Computed values

formula & symmetry & case & method & remark & result & observed \\
\hline
2H-WSSe & P6₃mc & +1% biaxial strain in the (0001) plane & PBE+D3(BJ) & - & static εr 12.7 & - \\
W2S3Se & - & sheet & DFT (PBEsol) & doubtful & ionization potential 5.35 eV & - \\
Al₇Pd₃ & Im-3m & - & DFT (PBEsol) & - & computed bandgap energy 0.00 eV & - \\
Ru₂Nb₃Ta₃C₄ & P-3m1 & - & MACE-MPA-0 (machine-learned potential) & - & atomic volume 13.2 Å3/atom & - \\
Ge₄SSe₃ & Pm & - & GLLB-SC & - & computed bandgap energy 1.43 eV & GeS0.25Se0.75 (alloy, Pnma): band gap 1.27 eV (nanostructure, diffuse reflectance) \\
AuAgIn3 & C2 & - & MACE-MPA-0 (machine-learned potential) & - & Voigt–Reuss–Hill shear modulus 7.02 GPa; Hill Young's modulus EH 20.05 GPa; VRH Poisson's ratio 0.427; longitudinal wave velocity of the polycrystalline aggregate 2.463 km/s; S-wave velocity of the polycrystalline material 0.878 km/s; Debye temperature from elastic constants 103.4 K & - \\
HgNa₄As₂ & R-3m & - & DFT (PBEsol) & - & atomic volume 27.9 Å3/atom & - \\
NbTaRb₂O₆ & Pmm2 & at 5 GPa & HSE06@PBE & - & computed bandgap energy 3.89 eV & - \\
Mn₃MgS₄ & P-4m2 & - & DFT-LDA & - & magnetic moment 0.00 μB per atom & - \\
Ni₆BPb₂ & P-62m & - & DFT (PBE) & - & atomic volume 13.7 Å3/atom & - \\
C15 ZrV2 & Fd-3m & -0.5% biaxial strain in the (110) plane & SCAN & - & atomic volume 16.2 Å3/atom & unstrained ZrV2 (Fd-3m): volume 17.15 Å³/atom (diffraction) \\
NiCoSi₄ & R-3m & +1% uniaxial strain along [1-100] & DFT (PBEsol) & - & c 36.99 Å; crystallographic density Dx 5.005 g/cc; mean nearest-neighbor separation 2.281 Å; minimum first-shell distance around Ni 2.302 Å; longest Ni–X distance (X = first-shell neighbor) 2.391 Å; average strain perpendicular to the loading direction -0.284 % & - \\
GeO₂ & Pccn & +4.5% biaxial strain in the (001) plane, other dimensions held & r2SCAN meta-GGA & - & hole effective mass (harmonic mean over directions) 2.939 mₑ; strain energy Es 38.75 meV atom⁻¹; half-trace of the in-plane stress tensor (compression negative) 8.751 GPa & - \\
ilmenite-type SnCaO₃ & - & +1% uniaxial strain along [0001] & rev-vdW-DF2 & - & strain energy Es 0.577 meV atom⁻¹; uniaxial stress (tension positive) 1.356 GPa & - \\
Ti3P-type Nb₃Si & - & - & MACE-MPA-0 (machine-learned potential) & - & formation energy per atom -0.47 eV per atom & - \\
Ti₂CaS₄ & I4₁/amd & - & DFT-LDA & doubtful: it includes the strain energy of another functional's geometry & formation energy per atom -1.64 eV per atom & - \\
SnHf₂SiO₈ & Cmm2 & - & HSE06@PBE & - & computed minimum direct energy gap 4.517 eV & - \\
Ga₃ScO₆ & Cm & - & DFT (PBEsol) & - & atomic volume 11.2 Å3/atom & - \\
VTl₂CS & P-6m2 & - & DFT (PBEsol) & - & electronic density of states near the Fermi level (within about 0.2 eV) 0.586 states/eV per atom; near-EF spin polarization 72.43 %; max. atomic spin moment ms 0.868 μ_B & - \\
PbTi₂Li₄SiO₁₀ & P-4m2 & - & WC & - & computed minimum direct energy gap 1.999 eV & - \\
Co₇Fe₆V₂Ta₁₁ & R-3m & - & DFT (PBE) & - & computed Eg sampled on the k-grid (possibly larger than the full-zone gap, set to 0 when less than 0.1 eV) 0.00 eV & - \\
TiBaTe₃ & P6₃/mmc & - & SevenNet-l3i5 (machine-learned potential) & - & atomic volume 31.4 Å3/atom & - \\
Na6VMn2F18 & P-3m1 & - & r2SCAN meta-GGA & - & magnetic moment 0.26 μB per atom & - \\
Co₃MoGe₄ & R3 & - & MACE-MPA-0 (machine-learned potential) & - & Voigt–Reuss–Hill shear modulus 77.56 GPa; Hill Young's modulus EH 199.2 GPa; elastic stiffness constant C11 242.8 GPa; elastic stiffness constant C12 95.19 GPa; elastic stiffness constant C13 104.4 GPa; elastic stiffness constant C33 299.8 GPa & - \\
Ni₂Co₂GeSi₃ & Pm & -0.5% biaxial strain in the (001) plane & optB86b-vdW & - & electronic density of states near the Fermi level (within about 0.2 eV) 0.370 states/eV per atom; strain energy Es 0.609 meV atom⁻¹; half-trace of the in-plane stress tensor (compression negative) -1.531 GPa & - \\
Zn₃Cu₃P₄ & P-43m & - & DFT (PBE) & - & formation energy per atom 0.03 eV per atom & - \\
Sn₄N₄Cl₃Br & - & 2D slab & DFT (PBEsol) & - & mean nearest-neighbor separation 2.291 Å; thickness between the outermost atoms 5.761 Å; cell parameter a 6.970 Å; unit cell dimension b 8.328 Å; mean distance d_avg of the 4 nearest atoms from the Sn site 2.163 Å & - \\
Mo₂W₂S₇Se & P3m1 & - & PBE+D3(BJ) & without LO-TO splitting & highest phonon wavenumber at q = 0 (without LO–TO splitting) 465 cm-1 & - \\
Nb₅TaN₆ & P3m1 & - & DFT (PBE) & - & formation energy per atom -0.78 eV per atom & - \\
Ba2ZrTiO6 & Pmm2 & - & DFT (PBE) & - & computed minimum direct energy gap 2.741 eV & - \\
HoFe3B3 & P63/mmc & - & DFT (PBE) & - & formation energy per atom -0.07 eV per atom & - \\
Mn₂Sb₂O₅ & P-3m1 & at 1.5 GPa & optB88-vdW & - & magnetic moment 1.11 μB per atom & - \\